Formula & Space group & System & Theory & Volume [Å³/atom] & expt. \\
\hline
boron nitride (BN) & Fmm2 & (010)-plane biaxial strain: -0.75% & LDA & 8.7 & unstrained BN (F-43m): volume 5.91 Å³/atom (diffraction) \\
BN$_2$Sc & R$\bar{3}$m & - & PBEsol & 8.2 & - \\
Ba2SnTiO6 & P4/mmm & at 4 GPa & r2SCAN & 13.2 & - \\
C & Fd-3m & - & AM05 & 5.7 & volume 5.67 Å³/atom (diffraction) \\
Ga2AlAs3 & P3m1 & -2.25% biaxial strain in the (0001) plane & PET-OMat-S (machine-learned potential) & 22.9 & - \\
InLa$_2$LuO$_6$ & R3 & - & r2SCAN & 15.3 & - \\
AlFe$_2$Mn & I4/mmm & - & PET-OMat-S (machine-learned potential) & 11.5 & - \\
ordered TiTa$_{0.5}$Nb$_{0.5}$SiGe & Pmm2 & - & PBE & 15.9 & - \\
AlGa3O6 & R3 & -2% biaxial strain in the (0001) plane & PBE+D3 & 9.4 & - \\
L12 TaRh3 & Pm-3m & - & r2SCAN & 14.5 & volume 14.38 Å³/atom (diffraction) \\
bcc molybdenum & - & - & r2SCAN & 15.7 & volume 15.57 Å³/atom (diffraction) \\
In$_2$NP & P$\bar{4}$m2 & - & r2SCAN & 20.2 & - \\
rock-salt LaAs & Fm-3m & +4.5% biaxial strain in the (001) plane & SevenNet-l3i5 (machine-learned potential) & 31.8 & unstrained LaAs (Fm-3m): volume 28.72 Å³/atom (diffraction) \\
layered perovskite MoO$_4$Sr$_2$ & I4/mmm & uniaxially strained by -2.4% along [110] & PET-MAD-S 1.6 (machine-learned potential) & 13.9 & - \\
tetragonal germanium dioxide & - & (001)-plane biaxial strain: +1.5% & r2SCAN & 9.5 & unstrained GeO2 (P42/mnm): volume 9.23 Å³/atom (diffraction) \\
MoS$_4$Ta & P$\bar{6}$m2 & (0001)-plane biaxial strain: +1.5% & r2SCAN+rVV10 & 19.3 & - \\